trigonal NiMg4O5 (space group P-3m1); r2SCAN+U; V/N: 9.3 A^3/atom
rhombohedral Ti2AgLaO6 (space group R3); r2SCANh; calculated minimum direct band gap: 2.97 eV; calculated Eg (with SOC): 2.83 eV; D_calc: 6.26 g/cm^3; signed distance to the hull of all other phases (positive above): 40 meV/atom
monoclinic GaS (gallium(II) sulfide) (space group P2/m), temperature: 300; DFT (r2SCAN); lattice thermal conductivity along the most conductive direction at 300 K (BTE, r2SCAN): 17.03 W m-1 K-1; κL (avg., isotopically pure, 300 K, r2SCAN-BTE): 10.35 W m-1 K-1; relative weight of four-phonon processes in the scattering of heat-conducting phonons at 300 K (r2SCAN Boltzmann transport): 6.9 %; MFP below which phonons contribute 50% of κ_lat at 300 K (r²SCAN, BTE): 90.9 nm; a-axis lattice thermal conductivity at 300 K (r2SCAN, phonon BTE): 8.21 W m-1 K-1; phonon thermal conductivity along b at 300 K from r²SCAN Boltzmann transport calculations: 17.03 W m-1 K-1 [measured: GaS (P63/mmc): thermal conductivity = 10 W/(m K) (single crystal, in the basal plane, 295 K, steady-state heat flow)]
cubic IrRhHf2 (space group Fm-3m); DFT (r2SCAN); calculated electronic band gap: 0.00 eV
TmMgAgAs2 (space group P3m1); r2SCAN+rVV10; shear modulus: 45 GPa; Young's modulus: 113 GPa
Zr3TiNb4O12N4 (space group P1); hybrid DFT (HSE06); high-frequency relative permittivity: 6.61; frequency of the softest optical mode at the Brillouin-zone center: 91 cm-1; highest Γ-point phonon frequency including LO–TO splitting: 860 cm-1
rhombohedral Ta12C7N (space group R3); DFT (r2SCAN); V/N: 12.7 A^3/atom
monoclinic Mo2U2C3 (space group C2/m), wavelength: 633, thickness: 10; PBEsol, from the optical spectrum; intraband plasma energy ħω_p: 2.22 eV
orthorhombic AlGaInSb3 (space group Imm2); r2SCAN+rVV10; bulk modulus B0: 53 GPa
Ru2AlP (space group P21); DFT (r2SCAN); shear modulus: 99 GPa; Young's modulus: 254 GPa
trigonal Ta5Ti3Ca6N14 (space group P-3m1); DFT (r2SCAN); E_f: -1.52 eV/atom
MgAl3 (space group Pm-3m); r2SCAN, from the Fermi surface; average plasma frequency: 9.84 eV